- pyrite-type RuS2 (Pa-3), -1.5% biaxial strain in the (001) plane: DFT-PBEsol volume 14.1 Å³ per atom [measured: unstrained RuS2 (Pa-3): volume 14.72 Å³/atom (diffraction)]
- AsI2NaSr2 (P-6m2): DFT-PBEsol volume 34.7 Å³ per atom
- cubic scandium fluoride: DFT (r2SCAN) volume 16.5 Å³ per atom [measured: volume 16.15 Å³/atom (300 K, diffraction)]
- h-BN-type magnesium oxide: DFT-PBE volume 11.3 Å³ per atom [measured: MgO (Fm-3m): volume 9.34 Å³/atom (diffraction)]
- C2NbSi2TiZr2 (Pmm2), -0.8% equibiaxial strain in (010): DFT-PBEsol volume 14.8 Å³ per atom
- NbMo2 (Fmmm): PET-MAD-S 1.6 (machine-learned potential) volume 16.4 Å³ per atom
- PC2N (P2221): DFT-PBEsol volume 7.5 Å³ per atom
- GeN8Si3Sn2 (Pm): DFT-PBE volume 12.6 Å³ per atom
- HfO4Sn (P-421m): DFT-PBEsol volume 12.3 Å³ per atom
- In4Sb3P (P-43m): revTPSS volume 32.7 Å³ per atom
- Mn2AuGe (P4/mmm): DFT-PBE volume 15.7 Å³ per atom
- AgAuCuSn (F-43m): DFT-PBEsol volume 17.1 Å³ per atom
- I2P2SnZr (Pm): rev-vdW-DF2 volume 30.0 Å³ per atom
- Mo3W (C2/m), -1.5% equibiaxial strain in (010): EAM (force field) volume 15.5 Å³ per atom
- Al2As3Ga (I-4m2): PBE+D3(BJ) volume 22.9 Å³ per atom
- SeTeZn2 (R3m), +1.2% equibiaxial strain in (0001): DFT-PBEsol volume 25.5 Å³ per atom
- GaInN2 (P-4m2): DFT-PBEsol volume 13.3 Å³ per atom
- GeO6Si2 (C2), +1.2% equibiaxial strain in (001): rigid-ion Morse (force field) volume 14.0 Å³ per atom
- Sr4Ti3O10 (I4/mmm), +1.6% uniaxial strain along [100]: PET-OMat-S (machine-learned potential) volume 13.1 Å³ per atom
- AlIn4P5 (R3m): DFT-PBE volume 25.3 Å³ per atom
- Bi3SbSe6 (R-3m): GFN1-xTB (tight binding) volume 26.0 Å³ per atom
- Si5Sn7 (C2): optB88-vdW volume 29.7 Å³ per atom
- Si3Sn13 (P3m1): GFN1-xTB (tight binding) volume 31.8 Å³ per atom
- GaN2Sc (C2/m): SevenNet-l3i5 (machine-learned potential) volume 10.8 Å³ per atom